Calculated properties

Q: What does PBE0 give for Mg2Cd2TeSe3 (R3m) (on the lattice of Mg2Zn2TeSe3)?
A: The calculated E<sub>g</sub>^dir is 2.730 eV.

Task: estimate the GGA-PBEsol result for TiTaNbN<sub>3</sub> (Imm2, no. 44).
Answer: DOS within ~0.2 eV of E<sub>F</sub> 0.415 states/eV per atom

Q: What does GGA-PBEsol give for Sr2ZrSnO6 (I4/m) (-2% biaxial strain in the (110) plane)?
A: The average volume per atom is 13.1 A^3/atom.

Q: What does GFN1-xTB (tight binding) give for Ge3Sn (P3m1)?
A: The lowest optical phonon frequency at Γ (imaginary shown as negative) is 38.24 1/cm.

Task: estimate the DFT-LDA result for LiGaO<sub>2</sub> (lithium gallium oxide) (P4/mmm, no. 123) (+0.8% uniaxial strain along [001]).
Answer: harmonic average of the effective mass of holes over crystal directions 1.127 m_0, strain energy per atom 0.813 meV atom⁻¹ and uniaxial stress (tension positive) 4.239 GPa

Task: estimate the GGA-PBEsol result for BaVO<sub>2</sub>S (Pmm2, no. 25) (spins ferromagnetic).
Answer: a-axis length 3.724 Å, length of lattice vector b 4.488 Å, unit-cell edge length c 5.070 Å, theoretical density 4.944 g cm⁻³ and avg. NN distance r<sub>NN</sub> 2.123 Å

Task: estimate the MACE-MPA-0 (machine-learned potential) result for IrNi<sub>3</sub>Si<sub>8</sub> (P4/mmm, no. 123).
Answer: elastic stiffness constant C<sub>44</sub> 53.98 GPa, Hill-averaged Poisson ratio 0.376, longitudinal sound speed in the polycrystalline material 6.267 km/s, aggregate shear-wave velocity V<sub>S</sub> 2.797 km/s and θ<sub>D</sub>^el 389.9 K

Task: estimate the PET-OMAD-S (machine-learned potential) result for YSc<sub>3</sub>Ga<sub>3</sub>N<sub>7</sub> (R3m, no. 160).
Answer: lowest optical phonon frequency at Γ (imaginary shown as negative) -102.5 1/cm

Q: What does GGA-PBEsol give for eta-AuSn<sub>4</sub> (Ccce, no. 68) (-2.25% biaxial strain in the (001) plane, other dimensions held)?
A: The DOS within ~0.2 eV of E<sub>F</sub> is 0.417 states/eV per atom and the mean in-plane normal stress in the tension-positive convention is -3.807 GPa.

Q: What does PBE+D3(BJ) give for a freestanding sheet of Sb<sub>2</sub>Te<sub>3</sub> (antimony(III) telluride) (-1% biaxial strain in its plane)?
A: The calculated E<sub>g</sub>^dir is 0.987 eV.

Q: What does DFT-LDA give for CdI2-type magnesium iodide (+2% biaxial strain in the (0001) plane)?
A: The conduction-band effective mass is 0.43 m_0.

Task: estimate the PET-OMAD-S (machine-learned potential) result for TiVGe<sub>4</sub> (F222, no. 22) (-1.6% biaxial strain in the (001) plane).
Answer: average volume per atom 14.5 A^3/atom

Task: estimate the GGA-PBE result for Ni<sub>2</sub>Mo (P6<sub>3</sub>/mmc, no. 194).
Answer: DOS within ~0.4 eV of E<sub>F</sub> 1.456 states/eV per atom

Task: estimate the RPBE result for Ba<sub>2</sub>OBr<sub>2</sub> (Cmmm, no. 65).
Answer: formation energy -2.43 eV per atom

Task: estimate the GGA-PBEsol result for NiAs-type niobium monosulfide (+1% biaxial strain in the (0001) plane).
Answer: average volume per atom 15.3 A^3/atom
Experiment gives unstrained NbS (P63/mmc) a volume of 15.42 Å³/atom (diffraction).

Task: estimate the DFT-LDA result for CaFCl (F-43m, no. 216).
Answer: theoretical density 2.864 g cm⁻³, avg. NN distance r<sub>NN</sub> 2.611 Å, a-axis length 6.029 Å and Ca-site bond length averaged over the 8 nearest neighbours 2.611 Å

Task: estimate the GGA-PBE result for tetragonal hafnia.
Answer: static relative permittivity 136.8
In the lab, HfO2 (phase not stated) shows a static permittivity of 25 (bulk value).

Task: estimate the optB88-vdW result for CdSb (cadmium antimonide) (P4/mmm, no. 123) (on the lattice of InSb).
Answer: calculated electronic band gap 0.00 eV
Measurements on unstrained CdSb (orthorhombic, Pbca) find a band gap of 0.48 eV.

Q: What does PET-OMat-S (machine-learned potential) give for CoCuAl<sub>2</sub> (P4/mmm, no. 123) (remark: without LO-TO splitting)?
A: The highest Γ-point phonon frequency is 355 1/cm.

Task: estimate the GGA-PBEsol result for MgZn2O3 (P3m1) (+1.2% biaxial strain in the (0001) plane).
Answer: average volume per atom 12.0 A^3/atom

Task: estimate the GGA-PBE result for B<sub>2</sub>NAs (P3m1, no. 156).
Answer: a-axis length 3.016 Å, unit-cell edge length c 5.034 Å, theoretical density 4.630 g cm⁻³ and avg. NN distance r<sub>NN</sub> 1.733 Å

Q: What does PBE+D3 give for Sn<sub>4</sub>SSe<sub>5</sub>Te<sub>2</sub> (P3m1, no. 156) (+2% biaxial strain in the (0001) plane)?
A: The average volume per atom is 28.0 A^3/atom.

Q: What does GGA-PBE give for Ti6Co3Al7 (Pmm2) (at 10 GPa)?
A: The a-axis length is 3.710 Å, the length of lattice vector b is 3.897 Å, the unit-cell edge length c is 15.22 Å, the theoretical density is 4.926 g cm⁻³, the avg. NN distance r<sub>NN</sub> is 2.602 Å and the minimum first-shell distance around Al is 2.526 Å.

Q: What does HSEsol give for tetragonal yttrium titanium aluminum oxide Y2TiAlO6 (P4/mmm, #123)?
A: The calculated electronic band gap is 0.00 eV.